Be2SnSiAs4 in I-4 by r2SCAN shifted to the HSE06 gap => index of refraction at 589 nm for light polarized perpendicular to the c-axis 3.72, refractive index nc at 589 nm 3.58
HgAlTeI in P3m1 by r2SCAN shifted to the HSE06 gap + SOC => index of refraction at 589 nm for light polarized perpendicular to the c-axis 2.68, refractive index nc at 589 nm 2.81
Na2MnTe2 in Ibam by r2SCAN+rVV10 shifted to the HSE06 gap => refractive index n along [100] at λ = 589 nm 2.52, index of refraction along b at a wavelength of 589 nm 2.48, refractive index nc at 589 nm 2.59
PaPu2O8 in P1 by r2SCAN shifted to the HSE06 gap => n(589 nm) at 37° from the b axis 2.23, refractive index at 589 nm at 38° to the c axis 2.27, index of refraction at 16° to the a-axis for a wavelength of 589 nm 2.29
Rb2AgAlAs2 in Ibam by r2SCAN+rVV10 shifted to the HSE06 gap => refractive index n along [100] at λ = 589 nm 3.36, index of refraction along b at a wavelength of 589 nm 3.09, refractive index nc at 589 nm 3.35
Y4GaSbS9 in Aea2 by r2SCAN shifted to the HSE06 gap => refractive index n along [100] at λ = 589 nm 2.90, index of refraction along b at a wavelength of 589 nm 2.83, refractive index nc at 589 nm 2.74
SrBiO3 in C2/c by r2SCAN shifted to the HSE06 gap => n (λ = 589 nm, E nearly ⊥ bc) 4.08, refractive index at 589 nm at 3° to the c axis 4.64, index of refraction along b at a wavelength of 589 nm 4.46
Cs3K3CaBr8 in R-3m by r2SCAN+rVV10 shifted to the HSE06 gap => index of refraction at 589 nm for light polarized perpendicular to the c-axis 1.63, refractive index nc at 589 nm 1.64
bismuth telluride in Pnma by r2SCAN+rVV10 shifted to the HSE06 gap => refractive index n along [100] at λ = 589 nm 5.57, index of refraction along b at a wavelength of 589 nm 5.80, refractive index nc at 589 nm 6.08 [experiment: Bi2Te3 (R-3m): refractive index 9.2 (single crystal, at 11000 nm, 118 K, infrared); Bi2Te3 (phase not stated): refractive index 9.2 (single crystal, in the basal plane, over 8-14 um wavelength)]
Rb4AgAuAs2 in C2/m by r2SCAN+rVV10 shifted to the HSE06 gap => index of refraction along b at a wavelength of 589 nm 2.64, index of refraction at 32° to the a-axis for a wavelength of 589 nm 3.28, refractive index at 589 nm at 33° to the c axis 3.61
LaInPo2 in Amm2 by r2SCAN shifted to the HSE06 gap + SOC => refractive index n along [100] at λ = 589 nm 2.67, index of refraction along b at a wavelength of 589 nm 2.81, refractive index nc at 589 nm 4.45
SrCr(PO4)2 in P-1 by r2SCAN+U shifted to the HSE06 gap => index of refraction at 29° to the a-axis for a wavelength of 589 nm 1.82, refractive index at 589 nm at 14° to the c axis 2.06, n(589 nm) at 34° from the b axis 2.31